Simulation summary

formula, space group, case, functional, remark, result, lab value
LaSn2, Cmmm, -, PBEsol, -, ΔEf -0.74 eV per atom, -
CdHgTe2, #156, -, PBEsol, -, cell parameter a 4.596 angstrom; c-axis length 7.533 angstrom, -
Al2CaSi2, #164, -, PBEsol, -, cell parameter a 4.128 angstrom; c-axis length 6.967 angstrom; ρ 2.426 g/cm3; mean nearest-neighbor separation 2.598 angstrom; minimum nearest-neighbour distance 2.499 angstrom, "a = 4.137, c = 7.131 Å (trigonal Al2CaSi2-type, 298 K, single crystal X-ray diffraction)"
TaB, -, "(001) film, about 8 Å thick", BLYP, -, electronic density of states near the Fermi level (within about 0.2 eV) 0.256 states/eV per atom, -
olivine-type AsLiMnO4, -, -, HSE06, not the ground state, computed Eg 2.96 eV, -
Mo2S3Te, P3m1, "neutral O interstitial, 24-atom cell, from the pure elements", PBE+D3(BJ), -, ΔEf 0.98 eV, -
BiNa3O4, #121, "(100)-oriented surface, 13.1 Å slab", HSE06@PBE, -, IP 7.15 eV, -
C3Hf2V, #10, -, r2SCAN, -, ΔEf -0.86 eV per atom, -
BN, F-43m, -, PBEsol, -, Hill shear modulus 388.2 GPa; Hill Young's modulus EH 872.0 GPa; second-order elastic constant C11 792.2 GPa; second-order elastic constant C12 182.2 GPa; second-order elastic constant C44 456.2 GPa; Poisson's ratio νH in the Hill approximation 0.123, "shear modulus 405 GPa (cubic (c-BN)), Young's modulus 900 GPa (cubic, polycrystal, 298 K, binderless sintered, grain size 2-12 um), C11 820 GPa, C12 190 GPa (cubic (c-BN)), C44 480 GPa, Poisson's ratio 0.15 (cubic)"
AsBBiIn, #160, "(11-20)-oriented surface, 8.3 Å slab", WC, -, IP 4.41 eV, -
GeSi5W3, #42, -, PW91, -, electronic density of states near the Fermi level (within about 0.4 eV) 0.148 states/eV per atom, -
Ge2STe, Cm, -, PBEsol, -, computed Eg 0.66 eV, -